Computed values

- orthorhombic CoSb<sub>2</sub>: DFT-r2SCAN V/N 20.1 Å³/atom
- MoCrRuPt (space group Pmmm): DFT-r2SCAN V/N 14.3 Å³/atom
- LaTiNbO<sub>6</sub> (space group Pna2<sub>1</sub>): DFT-r2SCAN V/N 12.6 Å³/atom
- LaWBO6 (space group P21): DFT-r2SCAN V/N 12.8 Å³/atom
- BaZnAlSi<sub>2</sub> (space group I-4m2): DFT-r2SCAN V/N 20.9 Å³/atom
- Sr<sub>3</sub>ZnO (space group Pm-3m): r2SCAN+rVV10 V/N 27.1 Å³/atom
- Y4Au3In (space group P4/mmm): DFT-r2SCAN V/N 24.0 Å³/atom
- WMoTe<sub>2</sub>S<sub>2</sub> (space group P-6m2): r2SCAN+rVV10 V/N 21.5 Å³/atom
- Y<sub>2</sub>PdAu<sub>3</sub> (space group Pmm2): DFT-r2SCAN V/N 21.6 Å³/atom
- Sr<sub>2</sub>AgAu<sub>7</sub> (space group P-4m2): DFT-r2SCAN V/N 22.6 Å³/atom
- SrNiSiN (space group P4/nmm): DFT-r2SCAN V/N 15.5 Å³/atom
- Na<sub>3</sub>SF (space group Pnma): DFT-r2SCAN V/N 17.3 Å³/atom
- Pd6Ag2BAs (space group R-3): DFT-r2SCAN V/N 15.6 Å³/atom
- Mg<sub>7</sub>Ga<sub>2</sub>Al<sub>2</sub> (space group C2/m): DFT-r2SCAN V/N 20.2 Å³/atom
- Ba<sub>2</sub>Ag<sub>3</sub>InGe<sub>4</sub> (space group P-4m2): DFT-r2SCAN V/N 23.8 Å³/atom
- Mn3ZnC2 (space group P63/mmc): DFT-r2SCAN V/N 10.5 Å³/atom
- Na<sub>5</sub>V<sub>7</sub>O<sub>14</sub> (space group P1): r2SCAN+U V/N 11.1 Å³/atom
- Hf<sub>2</sub>ZrCoCu<sub>2</sub>Al<sub>3</sub> (space group Amm2): DFT-r2SCAN V/N 15.9 Å³/atom
- La6Pt3Ge (space group P21/m): DFT-r2SCAN V/N 30.6 Å³/atom
- Fr<sub>2</sub>Na<sub>2</sub>IrO<sub>4</sub> (space group C2/m): DFT-r2SCAN V/N 19.0 Å³/atom
- C<sub>4</sub>H<sub>4</sub>Br<sub>2</sub>N<sub>2</sub> (space group P-1): r2SCAN+rVV10 V/N 13.1 Å³/atom; vs experiment: volume = 13.69 Å³/atom (174 K, diffraction)
- ThMgCu2Si2 (space group P-3m1): DFT-r2SCAN V/N 17.3 Å³/atom
- K<sub>2</sub>CdAu<sub>4</sub>S<sub>4</sub> (space group Ibam): DFT-r2SCAN V/N 25.0 Å³/atom; vs experiment: volume = 24.60 Å³/atom (diffraction)
- C4H6F4O2 (space group P21/c): r2SCAN+rVV10 V/N 8.4 Å³/atom; vs experiment: volume = 9.04 Å³/atom (200 K, diffraction)